DFT results

CaCdGeP2 (space group P63mc), +2% uniaxial strain along [11-20]; HSE; computed min. direct gap 0.379 eV
ordered Mg0.5Zn0.5O (space group Pmn21), +1% biaxial strain in the (001) plane; GW (G0W0 from PBE); computed min. direct gap 3.381 eV; vs measured: Mg0.5Zn0.5O (alloy, P63mc): band gap 4.5 eV (film)
ordered W0.25Mo0.75S2 (space group P-6m2), -0.8% biaxial strain in the (0001) plane; HSE06@PBE; computed min. direct gap 2.192 eV
ordered Si0.5Ge0.5 (space group P3m1), -0.5% uniaxial strain along [1-100]; GGA-PBE; computed min. direct gap 0.537 eV